| formula | symmetry | system | method | remark | cell volume per atom [Å³ per atom] | measured |
|---|---|---|---|---|---|---|
| Ba2LuWO6 | Fm-3m | - | PET-OMAD-S (machine-learned potential) | - | 14.4 | - |
| PbNa<sub>2</sub>Br<sub>4</sub> | C2/m, No. 12 | - | PET-MAD-S 1.6 (machine-learned potential) | - | 31.8 | - |
| Zr<sub>8</sub>Y | P6/mmm, No. 191 | - | r2SCAN | - | 24.0 | - |
| Kr | R-3m | - | HSE06+D3 | - | 55.7 | - |
| PtRh<sub>2</sub>Sc<sub>3</sub> | P4/mmm, No. 123 | (001) plane strained biaxially by -3% | PBEsol | - | 16.3 | - |
| Ti<sub>2</sub>SrBaO<sub>6</sub> | P4/mmm, No. 123 | (001) plane strained biaxially by +1.6% | r2SCAN | - | 12.6 | - |
| Ni<sub>2</sub>Ti<sub>2</sub>SiGe | P2<sub>1</sub>/m, No. 11 | P = 4 GPa | PET-OMat-S (machine-learned potential) | - | 13.3 | - |
| Ga<sub>4</sub>Na<sub>3</sub>RbH<sub>4</sub> | Pm, No. 6 | - | PBEsol | - | 19.5 | - |
| In2CS | P-4m2 | - | r2SCAN | - | 20.8 | - |
| CaS<sub>2</sub>C<sub>2</sub>O<sub>6</sub>F<sub>6</sub> | R-3, No. 148 | - | r2SCAN+D3(BJ) | doubtful: the pseudopotential, basis or grid may have caused an error | 14.5 | - |
| CuCaO<sub>2</sub> | P2<sub>1</sub>/m, No. 11 | - | SevenNet-0 (machine-learned potential) | - | 13.0 | - |
| CoTa<sub>2</sub> | I4/mcm, No. 140 | (110) plane strained biaxially by +2% | PET-MAD-S 1.6 (machine-learned potential) | - | 15.6 | unstrained CoTa2 (I4/mcm): volume = 15.49 Å³/atom (diffraction) |
| Ni<sub>7</sub>Co<sub>2</sub>Mn<sub>3</sub> | Pmmm, No. 47 | -1.5% strain applied along the [100] axis | PBEsol | - | 10.6 | - |
| TiSrO<sub>3</sub> | P4mm, No. 99 | - | PBEsol | - | 11.8 | TiSrO3 (Pm-3m): volume = 11.85 Å³/atom (diffraction) |
| ZnScInO<sub>4</sub> | R3m, No. 160 | (0001) plane strained biaxially by +2% | WC | - | 12.9 | - |
| Sc<sub>2</sub>S<sub>3</sub> | Fddd, No. 70 | -1.6% strain applied along the [001] axis | HSE06 | - | 21.1 | - |